DFT results

Within DFT-HSE06, HfYN2 in R-3m is found to have an elastic constant C13 of 122.9 GPa, an elastic constant C33 of 436.7 GPa, an elastic constant C44 of 177.3 GPa, a Poisson's ratio (Hill average) of 0.200, a longitudinal speed of sound in a polycrystal of 6.863 km/s and a transverse speed of sound in a polycrystal of 4.201 km/s.
Within DFT-r2SCAN, SnInAg in Amm2 is found to have a formation energy of 0.06 eV/atom.
Within PET-OMat-S (machine-learned potential), RhZrHf2 in P4/mmm is found to have a lowest optical phonon at the zone centre (negative if imaginary) of 79.57 cm⁻¹.
HfNb3C2N2 in Pmmm was studied in PET-MAD-S 1.6 (machine-learned potential) (remark: without LO-TO splitting), where its highest zone-center phonon equals 616 cm-1.
Li3AgSi2O6 in P21 was studied in SevenNet-0 (machine-learned potential), where its shear modulus (Hill average) equals 28.80 GPa, its Young's modulus (Hill average) equals 75.58 GPa, its Poisson's ratio (Hill average) equals 0.312, its longitudinal speed of sound in a polycrystal equals 5.554 km/s, its transverse speed of sound in a polycrystal equals 2.903 km/s and its elastic Debye temperature equals 430.0 K.
Ge4C in R3m (ε_biax = +2% in the (0001) plane) was studied in DFT-HSE06, where its density of states within about 0.2 eV of the Fermi level equals 0.065 states/eV per atom, its energy relative to the unstrained cell equals 9.055 meV/atom and its mean in-plane stress, positive in tension equals 3.798 GPa.
ordered Sr0.75Ca0.25H2 in I4/mmm was studied in DFT-PBEsol, where its lowest optical phonon at the zone centre (negative if imaginary) equals 116.9 cm⁻¹.
Ru5TaSi4 in P4/mmm (ε_biax = -0.75% in the (110) plane) was studied in DFT-HSE06, where its density of states within about 0.2 eV of the Fermi level equals 0.291 states/eV per atom and its mean in-plane stress, positive in tension equals -2.681 GPa.
Within DFT-r2SCAN, Pt2AgAu5 in I4/mmm (-3% uniaxial strain along [110]) is found to have a lowest optical phonon at the zone centre (negative if imaginary) of 49.86 cm⁻¹.
Within DFT-HSE06, AuCsTeSe2 in C2/c is found to have a calculated band gap of 1.80 eV.
Within DFT-r2SCAN, BiYO4 in I4_1/amd is found to have a formation energy of -2.02 eV/atom.
Within PET-OMat-S (machine-learned potential), Ga2CaS4 in Cccm is found to have a mean lattice thermal conductivity at 300 K of 2.157 W/(m K) and a mean lattice thermal conductivity at 300 K with a single isotope of each element of 2.173 W/(m K).
Within MACE-MPA-0 (machine-learned potential), Ga2Ge2O7 in Fd-3m is found to have a bulk modulus of 178 GPa.
Ga2Sc in P6/mmm was studied in DFT-PBEsol, where its density equals 5.980 g/cm³, its mean distance to the nearest neighbour equals 2.625 Å, its lattice constant a equals 4.266 Å, its lattice constant c equals 3.249 Å and its mean distance from the Ga site to its 3 nearest neighbours equals 2.463 Å.
ordered Zn0.5Cd0.5N6 in P1 was studied in DFT-HSE06 (remark: doubtful: the cell and its end members may not have kept one structure), where its energy of mixing from ZnN6 and CdN6 in the C2 structure equals -1.194 meV/atom.
LiO8 in C2 (ε_biax = -0.8% in the (001) plane) was studied in DFT-r2SCAN, where its lattice constant a equals 7.661 Å, its lattice constant b equals 5.964 Å, its lattice constant c equals 4.976 Å, its density equals 2.488 g/cm³ and its strain normal to the (001) plane equals 0.200 %.
Within DFT-PBEsol, TiBaP2O8 in P-3m1 (remark: doubtful) is found to have a hole mass (harmonic mean over directions) of 2.894 m_e.
NiFeCo2Zr2 in C2/m (lattice parameters set to Zr2Co2NiPd values) was studied in optB86b-vdW, where its density of states within about 0.2 eV of the Fermi level equals 1.026 states/eV per atom, its spin polarisation near the Fermi level equals -26.63 % and its largest spin moment on one atom equals 1.716 μB.
Within DFT-r2SCAN, RuSi in Pnma is found to have a bulk modulus of 238 GPa.
Zr3Sb in Pmmn was studied in PET-MAD-S 1.6 (machine-learned potential), where its formation energy equals -0.44 eV/atom.
Within DFT-HSE06, ordered BaSn0.75Ge0.25O3 in P1 is found to have a formation energy of -2.17 eV/atom.
Within PET-MAD-S 1.6 (machine-learned potential), Hf3Ca3Sb2P4 in P-1 is found to have a formation energy of -1.23 eV/atom.
ScOI in C2/m was studied in N12 (remark: doubtful: it includes the strain energy of another functional's geometry), where its formation energy equals -2.48 eV/atom.
Mg2Si in Fm-3m (ε_biax = +3% in the (110) plane) was studied in PET-OMAD-S (machine-learned potential), where its volume equals 22.0 Å³/atom. As measured, unstrained Mg2Si (Fm-3m) has a volume of 21.34 Å³/atom (diffraction).